rhombohedral MgZn$_{4}$SSe$_{4}$(11$\bar{2}$0) surface [#160], 6.0 Å thick layer; HSE06; calculated direct gap E$_{g}$,dir 3.207 eV
monoclinic Sb$_{3}$GaSe$_{4}$Te$_{2}$ [#8], free-standing 2D crystal, N = 2 layers; r2SCAN+D4 (remark: doubtful: the gap is so narrow that the bands may be crossed or inverted); calculated direct gap E$_{g}$,dir 0.462 eV
trigonal ZrAsBr [#156], free-standing 2D crystal, 1-layer; HSEsol; calculated direct gap E$_{g}$,dir 2.489 eV
β-Mg$_{2}$P$_{2}$O$_{7}$(1 1 0) surface, 15.0 Å thick layer; HSE06@PBE; calculated direct gap E$_{g}$,dir 6.872 eV
diamond-cubic Ge [Fd-3m], (001) surface, 14.4 Å film, hydrogen-capped; HSE06; calculated direct gap E$_{g}$,dir 1.271 eV
trigonal ordered InAs$_{0.75}$Sb$_{0.25}$(11$\bar{2}$0) surface [#156], 11.1 Å thick layer; HSE06; calculated direct gap E$_{g}$,dir 1.102 eV
rhombohedral Sb$_{2}$S$_{3}$ [#166], free-standing 2D crystal, 1-layer; HSE06@PBE; calculated direct gap E$_{g}$,dir 1.405 eV [lab value: bulk Sb2S3 (Pnma): smallest direct gap 1.72 eV (single crystal, direct, optical absorption)]
orthorhombic Ag$_{2}$GeS$_{3}$ [#36]; LAK; calculated direct gap E$_{g}$,dir 1.330 eV [lab value: smallest direct gap 2.13 eV (powder, UV-vis diffuse reflectance)]